Simulation summary

BaSrCdAs2 (P3m1)
functional: PET-MAD-S 1.6 (machine-learned potential)
C44: 22.87 GPa

hexagonal WSi2 (P6_222)
functional: LDA
remark: doubtful: it includes the strain energy of another functional's geometry
energy relative to the MoSi2-type phase: 66.96 meV/atom

HgTe5 (Pmna)
functional: optB88-vdW
remark: doubtful
average DOS within approximately ±0.4 eV of the Fermi level: 0.475 states/eV per atom

NiAl (Pm-3m), on the lattice of PdAl
functional: PBEsol
magnetic moment per atom: 0.00 μ_B/atom

PtNi3Sn2Si2 (Pm)
functional: PBEsol
average DOS within approximately ±0.2 eV of the Fermi level: 0.300 states/eV per atom

CuPt-ordered In2SbAs
functional: PET-MAD-S 1.6 (machine-learned potential)
structural energy difference relative to the I-42d form: 9.08 meV/atom

MnAs4 (P-1)
functional: PET-OMat-S (machine-learned potential)
bulk modulus: 90 GPa

α-quartz SiO2, +1.2% uniaxial strain along [0001]
functional: PBEsol
V/N: 13.0 Å³ per atom
experiment: unstrained SiO2 (P3121): volume = 12.58 Å³/atom (diffraction)

A15 Cr3Si
functional: LDA
average DOS within approximately ±0.2 eV of the Fermi level: 0.678 states/eV per atom

Fe3NiC4 (Cm), on the lattice of Fe3NiB4
functional: PBE
calculated E_g: 0.00 eV

Co6Sn4C (P6_3/mmc)
functional: PBE
magnetic moment per atom: 0.00 μ_B/atom

Li2NiAlO4 (C2/m)
functional: PBE
magnetic moment per atom: 0.12 μ_B/atom

LiNCO (R3m)
functional: LDA
remark: doubtful
directionally averaged hole effective mass (harmonic mean): 2.017 m_0

Cd3Hg3Zn2Se8 (Cmm2)
functional: r2SCAN
frequency of the lowest Γ-point optical mode (negative values denote imaginary frequencies): 18.35 1/cm

Ti2HfCN2 (Immm)
functional: PET-OMat-S (machine-learned potential)
Hill-averaged shear modulus G_H: 160.5 GPa
aggregate Young's modulus Y (VRH): 395.7 GPa

Pb2HfTiO6 (Imm2)
functional: PBEsol+U
directionally averaged hole effective mass (harmonic mean): 0.498 m_0

PbSnS2, two-dimensional (2D) nanosheet, +1.5% biaxial strain in its plane
functional: PBE
remark: doubtful
average electron effective mass: 0.22 m_0

Bi4Sn (I4/mmm)
functional: r²SCAN+D3(BJ)
remark: doubtful: it includes the strain energy of another functional's geometry
E_f: 0.21 eV/atom

PbSnSe3 (R3m)
functional: r²SCAN+rVV10
E_f: -0.46 eV/atom

Sr2BiAsO6 (I4/m), -4.5% biaxial strain in the (001) plane, other dimensions held
functional: HSE06@PBE
calculated E_g: 3.00 eV

In2Y3Al3N8 (Pm)
functional: PET-OMat-S (machine-learned potential)
V/N: 14.4 Å³ per atom

Zn4Te3S (Cc), P1 order with 42% unlike pairs
functional: PBE+D3(BJ)
average electron effective mass: 0.12 m_0

LaInV2O8 (I-4m2)
functional: r2SCAN
average electron effective mass: 1.87 m_0

Ni2P2S3Se3 (R3)
functional: r²SCAN+rVV10
remark: doubtful
directionally averaged hole effective mass (harmonic mean): 1.133 m_0